First-principles data

* sodium tantalum oxide (NaTaO2) (No. 194): DFT-PBEsol (remark: without LO-TO splitting) highest zone-center phonon 659 cm⁻¹
* Ru-Ir-Ni compound RuIr6Ni (No. 123): DFT-PBEsol (remark: without LO-TO splitting) highest zone-center phonon 233 cm⁻¹
* Ti-Ir compound TiIr2 (No. 65): hybrid DFT (HSE06) (remark: without LO-TO splitting) highest zone-center phonon 322 cm⁻¹
* iron manganese silicide (Fe5MnSi2) (No. 115): SevenNet-l3i5 (machine-learned potential) (remark: without LO-TO splitting) highest zone-center phonon 357 cm⁻¹
* Ti3VCo4 (P4/mmm): MACE-MPA-0 (machine-learned potential) (remark: without LO-TO splitting) highest zone-center phonon 308 cm⁻¹
* Rh2Pt2Cu3 (C2/m): PET-OMat-S (machine-learned potential) (remark: without LO-TO splitting) highest zone-center phonon 228 cm⁻¹
* Mn-Ru-Co compound MnRu2Co (No. 139): SevenNet-l3i5 (machine-learned potential) (remark: not the ground state; without LO-TO splitting) highest zone-center phonon 253 cm⁻¹
* LiTiRhSn (F-43m): DFT (r2SCAN) (remark: without LO-TO splitting) highest zone-center phonon 413 cm⁻¹
* F2OSb2Sr2Ti2 (No. 139), (001) in-plane biaxial strain of +2.25%, no out-of-plane cell relaxation: DFT-PBEsol (remark: without LO-TO splitting) highest zone-center phonon 413 cm⁻¹
* BO2SeY (No. 36): SG4 (remark: without LO-TO splitting) highest zone-center phonon 1474 cm⁻¹
* La-Co-Ga compound LaCoGa5 (No. 123): MACE-MPA-0 (machine-learned potential) (remark: without LO-TO splitting) highest zone-center phonon 217 cm⁻¹
* calcium mercury oxide (Ca2HgO3) (No. 164): MACE-MPA-0 (machine-learned potential) (remark: without LO-TO splitting) highest zone-center phonon 445 cm⁻¹
* Zn-Os-Pd compound ZnOsPd6 (No. 123): MACE-MPA-0 (machine-learned potential) (remark: without LO-TO splitting) highest zone-center phonon 208 cm⁻¹
* CuIO2Sr2 (No. 166): DFT-PBEsol (remark: without LO-TO splitting) highest zone-center phonon 642 cm⁻¹
* barium magnesium oxide (BaMgO2) (No. 129): SevenNet-l3i5 (machine-learned potential) (remark: without LO-TO splitting) highest zone-center phonon 507 cm⁻¹
* C4H10O (No. 1), pressurized to 3 GPa: rVV10 (remark: without LO-TO splitting) highest zone-center phonon 3204 cm⁻¹
* Sr-In-Sn compound Sr2In6Sn (No. 164): DFT-PBEsol (remark: without LO-TO splitting) highest zone-center phonon 153 cm⁻¹
* cesium rubidium tin oxide (CsRbSn2O3) (No. 166): DFT-PBEsol (remark: without LO-TO splitting) highest zone-center phonon 672 cm⁻¹
* C14H16Ag2N6O8 (No. 2), pressurized to 4 GPa: PET-OMAD-S+D3(BJ) (machine-learned potential) (remark: without LO-TO splitting) highest zone-center phonon 3149 cm⁻¹
* niobium disulphide, 2D form, uniaxially strained in-plane by +2%, normal to a shortest lattice vector, remaining dimensions unchanged: WC (remark: without LO-TO splitting) highest zone-center phonon 394 cm⁻¹
* magnesium titanium oxide (Mg6TiO8) (No. 225), uniaxially strained by +1% along [001]: CAM-B3LYP (remark: without LO-TO splitting) highest zone-center phonon 701 cm⁻¹
* Ga3AlSe2S2 (P3m1): SevenNet-l3i5+D3(BJ) (machine-learned potential) (remark: without LO-TO splitting) highest zone-center phonon 403 cm⁻¹
* V6CSe2 (C2/m): PET-OMat-S (machine-learned potential) (remark: without LO-TO splitting) highest zone-center phonon 687 cm⁻¹
* ZnCdNbN3 (Cm): SevenNet-0+D3(BJ) (machine-learned potential) (remark: without LO-TO splitting) highest zone-center phonon 766 cm⁻¹
* Co-Ni compound Co5Ni (No. 65): SevenNet-0 (machine-learned potential) (remark: without LO-TO splitting) highest zone-center phonon 261 cm⁻¹
* silicon dioxide (No. 230), +0.75% (111) biaxial strain: DFT (r2SCAN) (remark: without LO-TO splitting) highest zone-center phonon 1215 cm⁻¹; vs experiment: unstrained SiO2 (P42/mnm): highest zone-centre phonon 966.2 cm⁻¹ (Raman)
* HfAu2 (I4/mmm), at 3 GPa: DFT-PBEsol (remark: without LO-TO splitting) highest zone-center phonon 154 cm⁻¹
* HgMgSeTe (No. 25), in the unit cell of CdHgSeTe: DFT-PBEsol (remark: without LO-TO splitting) highest zone-center phonon 256 cm⁻¹
* AgC2GeMo4 (No. 187): hybrid DFT (HSE06) (remark: without LO-TO splitting) highest zone-center phonon 626 cm⁻¹
* Au-Ag compound AuAg4 (No. 71): DFT-PBEsol (remark: without LO-TO splitting) highest zone-center phonon 166 cm⁻¹
* GeO8Zr3 (No. 115): DFT-PBEsol (remark: without LO-TO splitting) highest zone-center phonon 689 cm⁻¹
* Ge7Si (No. 115), uniaxially strained by -1% along [100]: DFT-PBEsol (remark: without LO-TO splitting) highest zone-center phonon 390 cm⁻¹